First-principles data

| formula | space group | functional | result | experiment |
|---|---|---|---|---|
| NpBa₂LiO₆ | #225 | DFT (r2SCAN) | net magnetic moment 0.00 μB per atom | - |
| CsTl3F4 | P63mc | hybrid DFT (HSE06) | calculated band gap 3.94 eV | - |
| P₅Te | #12 | r²SCAN+rVV10 | formation energy 0.13 eV per atom | - |
| L21 InZrAu₂ | - | DFT (PBE) | shear modulus 25 GPa; Young's modulus 70 GPa | - |
| SbSBr | #62 | hybrid DFT (HSE06) | calculated band gap 2.35 eV | optical gap 2.2 eV (approximate, light absorption) |
| ZnTlCl₃ | #63 | r²SCAN+rVV10 | energy above competing phases 29 meV/atom | - |
| La2Ir2Zn | Immm | DFT (r2SCAN) | bulk modulus 108 GPa | - |
| Cd₂BiI₇ | #148 | r²SCAN+rVV10 | density 4.94 g/cm³; energy above competing phases 139 meV/atom; cohesive energy 2.03 eV/atom | - |
| HgTlCl₃ | #221 | hybrid DFT (HSE06) | calculated band gap 0.52 eV | HgTlCl3 (Pnma): band gap 2.74 eV (single crystal, 292 K, optical absorption edge) |
| BeB₂Se₄ | #82 | DFT (r2SCAN) | density 4.82 g/cm³; cohesive energy 4.12 eV/atom | - |
| Be₅BCN₃ | #187 | hybrid DFT (HSE06) | volume 6.7 Å³ per atom | - |
| V₄MgO₆ | #12 | r²SCAN+rVV10 | largest atomic moment 1.75 μB; magnetisation 0.00 T; size of the spin polarisation at Fermi level 0.0 %; lead of parallel spins over the best other order -203 meV per magnetic atom | - |
| Ga₂GeSe | #115 | DFT (r2SCAN) | volume 23.8 Å³ per atom | - |
| L10 PtCo | #123 | DFT (PBE) | net magnetic moment 1.14 μB per atom | net moment 1.2 μB/atom |
| Ga₄V₂Sc | #139 | DFT (PBE) | calculated band gap 0.00 eV | - |
| Ba(OH)Cl·2H₂O | #129 | DFT (PBE) | formation energy -1.49 eV per atom | BaCl2Ba(OH)2(H2O)4 (phase not stated): formation enthalpy -3037.6 kJ/mol (298 K) |